Compound & Symmetry & Case & Theory & Remark & Result & experiment \\
\hline
Hf2SnSb3 & P-4m2 & +0.75% biaxial strain in the (100) plane & PET-OMAD-S (machine-learned potential) & without LO-TO splitting & highest-frequency Γ mode without LO–TO splitting 197 cm^-1 & - \\
Ga3Al3P4As2 & Pmm2 & - & PET-MAD-S 1.6 (machine-learned potential) & without LO-TO splitting & highest-frequency Γ mode without LO–TO splitting 447 cm^-1 & - \\
NaCdSb & P63/mmc & - & PBEsol & - & B0 26 GPa & - \\
Ta3Ge4Si2 & C222 & - & r²SCAN & - & lattice constant a 4.910 Å; length of lattice vector b 8.497 Å; cell parameter along the c axis 6.680 Å; calculated density 10.60 g/cm³; avg. NN distance rNN 2.602 Å & - \\
HfZrNbN2 & R3m & - & PET-OMAD-S (machine-learned potential) & - & frequency of the lowest Γ-point optical mode (negative values denote imaginary frequencies) 90.63 cm^-1 & - \\
Mg2Co3Ga & R-3m & -1% biaxial strain in the (0001) plane & PBEsol & without LO-TO splitting & highest-frequency Γ mode without LO–TO splitting 352 cm^-1 & - \\
ScZnGa2 & R-3m & - & r²SCAN & - & DOS within ~0.2 eV of EF 0.326 states/eV per atom; avg. Fermi velocity vF 6.220 10⁵ m/s; intraband plasma frequency ωp (isotropic average) 4.580 eV; ωp (basal plane) 4.459 eV; ħω_p,c 4.814 eV; product of resistivity and electron mean free path, averaged over directions 16.74 10⁻¹⁶ Ω m² & - \\
NiAs-type ScTe & - & -2% biaxial strain in the (11-20) plane & r²SCAN & - & DOS within ~0.2 eV of EF 0.759 states/eV per atom; energy relative to the unstrained structure 7.785 meV/atom; avg. in-plane stress (+ = tension) -2.320 GPa & - \\
LaGaIn2O6 & R-3 & - & r²SCAN & without LO-TO splitting & highest-frequency Γ mode without LO–TO splitting 594 cm^-1 & - \\
K4OBrI & I4mm & - & r2SCAN+D3(BJ)-ATM & - & frequency of the lowest Γ-point optical mode (negative values denote imaginary frequencies) 48.09 cm^-1; average electronic part of the relative permittivity 2.690; mean long-wavelength refractive index 1.640 & - \\
MgZn3O4 & R-3m & - & HSE06 & - & theoretical smallest direct gap 3.405 eV & Mg0.25Zn0.75O (alloy, wurtzite, P63mc): band gap 3.8 eV (film, 300 K, optical absorption) \\
Ba2Ca2O2SeTe & P3m1 & - & SOGGA & - & hole effective mass (harmonic mean over directions) 0.832 m0 & - \\
AlInSbBi & Pmm2 & - & r²SCAN & - & calculated density 5.820 g/cm³; avg. NN distance rNN 2.755 Å; mean interatomic distance between indium and its 4 nearest neighbouring atoms 2.862 Å; mean interatomic distance between aluminum and its 4 nearest neighbouring atoms 2.736 Å & - \\
Ta4VN5 & P-6m2 & - & r²SCAN & - & theoretical E_gap 0.00 eV & - \\
HfSeS & P3m1 & 1 + 1 superlattice & TASK & - & theoretical E_gap 1.58 eV & - \\
ordered AgSbSe0.5S2.5 & Cm & - & r²SCAN & - & largest normal-mode wavenumber at the simulation cell's Brillouin-zone center 478.0 cm^-1 & - \\